Computed values

trigonal MnAuCs2Cl6 in P-3m1, No. 164, pressurized to 2 GPa by PBEsol => magnetic moment 0.42 Bohr magnetons per atom
hexagonal CrMo2N3 in P-6m2, No. 187 by PBE => DOS within ~0.2 eV of E_F 0.629 states/eV per atom
hexagonal ordered Ge1.5Si1.5N4 in P-6, No. 174, biaxially strained by -2.25% in the (0001) plane by mBJ => electron effective mass m* 0.41 m_0
CdZnSe2 in R3m by PBEsol => ρ_calc 5.523 g/cm3, avg. NN distance r_NN 2.491 Å, a-axis lattice constant 4.135 Å, c-axis lattice parameter 20.45 Å, mean distance between the cadmium site and the 4 closest atoms 2.605 Å
LiLaTi2O6 in I-42m by r2SCAN (remark: doubtful) => harmonic average of the effective mass of holes over crystal directions 2.199 m_0
spinel dimagnesium silicate, uniaxial strain ∥ [110]: -2.4%, transverse dimensions constant by LDA => calculated band gap E_g 5.27 eV [experiment: unstrained Mg2SiO4 (Pnma): optical gap 8.4 eV (optical absorption and reflectivity)]
CuAlO2 in P63/mmc, on the lattice of CuGaO2 by r2SCANh => calculated band gap E_g 2.82 eV
monoclinic NiCo3 in P2/m, No. 10, uniaxial strain ∥ [001]: +1.5% by PBEsol => DOS within ~0.2 eV of E_F 0.867 states/eV per atom, spin polarization P close to the Fermi level -65.12 %, highest spin magnetic moment among all atomic sites 1.656 Bohr magnetons, strain energy 2.812 meV atom⁻¹, stress along the uniaxial loading direction (positive for tension) 5.764 GPa
monoclinic InAlScYN4 in Cm, No. 8, uniaxial strain ∥ [001]: +1.2% by PBE => electron effective mass m* 0.43 m_0
trigonal Bi4SnTe7 in P-3m1, No. 164, biaxially strained by -1.5% in the (0001) plane by rev-vdW-DF2 => strain energy 3.036 meV atom⁻¹, mean in-plane stress σ_∥ (positive = tensile) -0.951 GPa
trigonal ordered SnS1.5Se0.5 in P3m1, No. 156 by PBE+D3(BJ) => mean atomic volume 23.4 Å^3/atom
hexagonal molybdenum monophosphide in P6_3/mmc, No. 194 by PBEsol => mean atomic volume 14.1 Å^3/atom [experiment: MoP (P-6m2): volume 14.35 Å³/atom (diffraction)]